Simulation summary

1. titanium monoselenide (space group I4₁md, No. 109): DFT-r2SCAN magnetic moment 0.0 μB/atom
2. LiBaBr₃ (space group Ama2, No. 40): r²SCAN+rVV10 magnetic moment 0.0 μB/atom
3. Cs₂TeI₄ (space group P4/mmm, No. 123), gap: HSE06, wavelength: 589, thickness: 500: r²SCAN+rVV10 with independent particles and HSE06's gap independent-particle electronic dielectric constant 4.41
4. NbO₂I (space group Ama2, No. 40): DFT-r2SCAN electron effective mass 0.71 m_0
5. Ga2S3 (space group C2/m), no spin: r²SCAN+rVV10 formation enthalpy -0.7 eV/atom [measured: Ga2S3 (Cc): formation enthalpy = -516.3 kJ/mol, or -1.07 eV/atom (298 K)]
6. ZnBe₃Te₄ (space group P4̄3m, No. 215): DFT-r2SCAN ε∞ 7.12, lowest optical phonon frequency ω_opt(Γ) 81 cm^-1, highest Γ-point phonon frequency including LO–TO splitting 498 cm^-1, 1/ε∞ − 1/ε_0 0.0274
7. HgIn2S4 (space group Fd-3m): DFT-HSE06 theoretical bandgap 1.5 eV [measured: band gap = 1.64 eV (300 K, optical transmission)]
8. Na₂AuSb (space group Cmcm, No. 63): DFT-r2SCAN formation enthalpy -0.5 eV/atom
9. PdTeSe (space group Cc, No. 9): r²SCAN+rVV10 formation enthalpy -0.3 eV/atom
10. Re2Os4AlB5 (space group P-6m2): time-dependent r²SCAN main EELS peak energy (TDDFT) 28.0 eV
11. Ga₃Al (space group Pm3̄m, No. 221): DFT-r2SCAN volume 17 Å³ per atom
12. NbSiP (space group P4/nmm, No. 129): DFT-r2SCAN fraction of incident solar radiation absorbed by a flat surface 52 %, localized surface plasmon resonance quality factor −ε1/ε2 at 532 nm 0.00, reflectance (532 nm) 47 %, visible light transmittance of a film 10 nm thick 21 %, variation of reflectance R with polarisation at 532 nm 7 points
13. Mn₂SnSeS₃ (space group Amm2, No. 38): r²SCAN+rVV10 calculated density 4.71 g/cc, formation energy ΔEcp relative to the most competing phases 18 meV atom⁻¹, cohesive energy per atom 4.01 eV/atom
14. lutetium polonide (space group Fm3̄m, No. 225): r²SCAN+rVV10 magnetic moment 0.0 μB/atom
15. Na₂Li₂CaP₂ (space group R3̄m, No. 166): G0W0@r²SCAN theoretical minimum direct band gap (G0W0+SOC) 2.56 eV, theoretical ΔEg (direct minus fundamental, SOC-corrected G0W0) 0.13 eV
16. KGa₂I₃Br₄ (space group P1, No. 1): r²SCAN+rVV10 calculated density 4.00 g/cc, cohesive energy per atom 2.73 eV/atom
17. aluminum oxybromide (space group Pmmn, No. 59): DFT-HSE06 theoretical bandgap 5.5 eV
18. SrGa₂GeO₆ (space group C2/m, No. 12): DFT-r2SCAN m*e along the lightest axis 0.35 m_0, electron effective mass in the heaviest direction 0.45 m_0, electron effective mass for density of states calculations 0.38 m_0, CB to CB+1 separation ΔE at the CBM k-point 3.08 eV, closest approach in energy of the next band to the lowest conduction band in the vicinity of the CBM 2.94 eV, smallest principal effective mass of holes 1.63 m_0
19. Cs₂IrTlH₆ (space group Fm3̄m, No. 225): DFT-HSE06 theoretical smallest direct gap 2.91 eV, theoretical band gap with SOC 2.07 eV, calculated density 6.47 g/cc, formation energy ΔEcp relative to the most competing phases 81 meV atom⁻¹
20. PdTa₂Se₅ (space group Cmcm, No. 63): r²SCAN+rVV10 volume 23 Å³ per atom
21. YAlC (space group Cmcm): r²SCAN+rVV10 hyperbolic window width ΔE 0.00 eV, CIELAB chroma 1, lightness L* 70, a* (+ red, − green) 1, color coordinate b* 0.00, smallest eigenvalue of the plasma frequency tensor 2.33 eV
22. CaCdGe₂N₄ (space group I4̄, No. 82): a calculation of effective masses (r²SCAN on HSE06's structure, without spin-orbit coupling) smallest principal effective mass of holes 2.37 m_0, hole effective mass in the heaviest direction 2.78 m_0, energy separation between the highest and second-highest valence bands at the VBM k-point 0.52 eV, closest approach in energy of the next band to the lowest conduction band in the vicinity of the CBM 2.12 eV, closest approach in energy of the top valence band to the next lower band around the VBM 0.24 eV
23. chromia (space group R3̄c, No. 167): r²SCAN+U closest approach in energy of the top valence band to the next lower band around the VBM 0.00 eV, smallest principal effective mass of holes 5.20 m_0, hole effective mass in the heaviest direction 5.43 m_0, energy separation between the highest and second-highest valence bands at the VBM k-point 0.26 eV, abs(Ec↑ − Ec↓) 0.00 eV, splitting between the spin-up and spin-down valence band maxima 0.00 eV
24. LuIr₃Be₂ (space group P6/mmm, No. 191): DFT-r2SCAN magnetic moment 0.0 μB/atom